Computed values

compound	symmetry	functional	ΔH_f [eV per atom]	expt.
SmScO3	Pnma	DFT (PBE)	-3.48	-
monoclinic Pb₂VO₂(SeO₃)₂Cl	P2₁	vdW-DF3-opt2	-1.48	-
rutile chromium(IV) oxide	-	revTPSS	-1.93	formation enthalpy -582 kJ/mol (298 K)
rock-salt strontium monoselenide	Fm3̄m	vdW-DF3-opt2	-2.14	formation enthalpy -385.8 kJ/mol (298 K)
olivine-type Mg₂GeSe₄	-	B3LYP	-0.99	-
orthorhombic Cs₂CuCl₄ (cesium tetrachlorocuprate(II))	Pnma	r2SCAN+rVV10	-1.72	-
chalcopyrite silver indium ditelluride	-	PBE+D3	-0.18	formation enthalpy -123 kJ/mol
orthorhombic RbY(TeO₃)₂	Pnma	rev-vdW-DF2	-2.00	-
β-AgI	P63mc	MS2	-0.15	formation enthalpy -61.8 kJ/mol (iodargyrite, 298 K)
orthorhombic Ba₃Ho₂P₄S₁₆	Pbcn	hybrid DFT (HSE06)	-1.32	-
C15 YIr₂	Fd3̄m	PBE0	-0.88	formation enthalpy -178 kJ/mol (give or take 0.029, by direct-synthesis calorimetry)
tetragonal sodium tetrathioantimonate	P4̄2₁c	revPBE	-0.74	-